First-principles data

Pd2SeS3 [Pc]; PBEsol; a: 7.415 angstrom; b-axis length: 5.533 angstrom; c: 5.623 angstrom; calculated density: 5.587 g cm⁻³; average nearest-neighbor distance: 2.218 angstrom; conventional unit cell angle β: 90.63 °
Cd2AsP3 [C2]; PET-OMat-S+D3(BJ) (machine-learned potential); bulk modulus: 45 GPa
Ti2NO [R-3m], (11-20) surface, 6.0 Å film; SevenNet-l3i5 (machine-learned potential); surface energy: 2.0 J/m^2
(101) tetragonal ordered Sr0.5Ba0.5H2 surface [P4/mmm], 7.1 Å slab; PBEsol; E_vac − E_CBM: 2.4 eV
ordered GaTe0.5Se0.5, free-standing 2D crystal; PBEsol; mean in-plane stiffness (2D Young's modulus): 64.06 N/m
monoclinic ordered Hf0.6Ti0.4N [C2/m]; PET-MAD-S 1.6 (machine-learned potential) (remark: without LO-TO splitting); top zone-centre optical mode: 569 cm^-1
trigonal MgHg3Zn2O6 [P3m1], aluminum dopant on a zinc site (site 2 of 2), 1 of 6 replaced; r2SCAN+rVV10; substitution energy E_sub: -4.4 eV
CuZn2AlSe4 [I-42m], Pb substituting for Al, 1 in 4; PBEsol+D3(BJ) (remark: doubtful: it includes the strain energy of another functional's geometry); substitution energy E_sub: 2.2 eV
1T-PtSe2 [P-3m1], sheet, 3 layers; PBE+D3(BJ); work function: 4.6 eV
(11-20) rhombohedral LiMoC2 surface [R-3m], 4.6 Å slab; r2SCAN; density of states within about 0.2 eV of the Fermi energy: 0.480 states/eV per atom
(10-10) hexagonal BaCu surface [P6_3/mmc], 11.6 Å slab; PBE+D3(BJ) (remark: doubtful: it includes the strain energy of another functional's geometry); surface energy: 0.7 J/m^2
orthorhombic tridymite (SiO2) [C222_1], aluminum dopant on a silicon site, 1 of 12 replaced; PBE+D4; calculated maximum bandgap in the neighbourhood of the Fermi energy: 6.019 eV; calculated energy gap between occupied and unoccupied states: 0.000 eV [experiment: undoped SiO2 (quartz, P3121): band gap 9.0 eV (approximate)]
(11-20) trigonal CaAl2PbSi surface [P3m1], 8.7 Å slab; PET-OMAD-S (machine-learned potential); surface energy: 0.7 J/m^2
LaYAl2O6 [R32], Ba substituting for La, 1 in 4; PBE; a: 5.383 angstrom; c: 13.06 angstrom; average nearest-neighbor distance at the 3-coordinate dopant site: 2.561 angstrom; relative change in volume per atom: 1.247 %
H4NF-I; r2SCAN; volume: 10 A^3/atom [experiment: volume 10.17 Å³/atom (diffraction)]
EuS [Fm-3m], (001) surface, 11.4 Å film; SevenNet-0 (machine-learned potential); surface energy: 0.4 J/m^2
Au6CdZrSe3S3 [R3]; PBEsol (remark: doubtful: the gap is so narrow that the bands may be inverted); hole conductivity effective mass (directional harmonic mean): 0.761 m₀
monoclinic NaBiTi2O6 [C2/m]; PBE; a: 10.91 angstrom; b-axis length: 5.462 angstrom; c: 5.687 angstrom; calculated density: 4.473 g cm⁻³; average nearest-neighbor distance: 1.953 angstrom; conventional unit cell angle β: 111.8 ° [experiment: Na0.5Bi0.5TiO3 (alloy, rhombohedral perovskite, R3c): density 6.01 g/cm³ (ceramic, X-ray density, powder XRD Rietveld)]
monoclinic MgGeO2 [Pm]; PBEsol (remark: doubtful); c: 6.621 angstrom
(110) bcc Ta surface, 9.4 Å slab; PBE; work function: 4.8 eV [experiment: work function 4.8 eV (bcc, single crystal, (110) face, thermionic emission)]
tetragonal B2PN [P-4m2], silicon dopant on a boron site, 25% Si doping; r2SCAN; c: 4.114 angstrom; average nearest-neighbor distance at the 4-coordinate dopant site: 2.041 angstrom; relative change in volume per atom: 12.24 %
(11-20) rhombohedral ScZnInO4 surface [R3m], 3.4 Å slab; LDA (remark: doubtful: it includes the strain energy of another functional's geometry); surface energy: 1.1 J/m^2
monoclinic NbCl4 [C2/m]; LDA (remark: doubtful); hole conductivity effective mass (directional harmonic mean): 7.620 m₀
(10-10) wurtzite AlP surface, 13.4 Å slab; LDA; surface energy: 1.0 J/m^2
tetragonal Sr2TiNbO6 [P4/mmm], hafnium dopant on a titanium site, 1 of 4 replaced; r2SCAN; a: 5.659 angstrom; c: 4.003 angstrom; relative change in volume per atom: 2.003 %
(100) tetragonal ZrMoTe8 surface [P422], 19.7 Å slab; PBE; average nearest-neighbor distance: 2.866 angstrom; film thickness measured between the outermost atomic centers: 17.31 angstrom; separation of the closest pair of atoms: 2.833 angstrom
(100) tetragonal ordered Mg0.8Cd0.2S surface [I-4m2], 8.1 Å slab; HSE06; calculated minimum direct band gap: 3.693 eV
In3AlP4 [P3m1], (11-20) surface, 10.2 Å film; PBEsol+D3; valence band maximum below the vacuum level: 5.3 eV
NaTl-type LiZn, cadmium dopant on a zinc site, 1 of 16 replaced; PBEsol; density of states within about 0.4 eV of the Fermi energy: 0.315 states/eV per atom
cubic ordered Al0.75In0.25N [Pm-3m], carbon dopant on a nitrogen site (next to 6 Al), 3.12% C doping; LDA; a: 4.225 angstrom; average nearest-neighbor distance at the 6-coordinate dopant site: 2.089 angstrom; relative change in volume per atom: 0.118 %
rock-salt TiN [Fm-3m], neutral N vacancy, 32-atom cell, Ti-rich; LDA (remark: doubtful: it includes the strain energy of another functional's geometry); ΔEf: -1.0 eV
SnSi4C3Ge2 [Cm], neutral Si vacancy (site 3 of 4), 30-atom cell; LDA; mean radial shift ⟨Δr⟩ of the defect's first neighbours (negative if inward): 0.383 angstrom; largest host-atom relaxation distance: 0.509 angstrom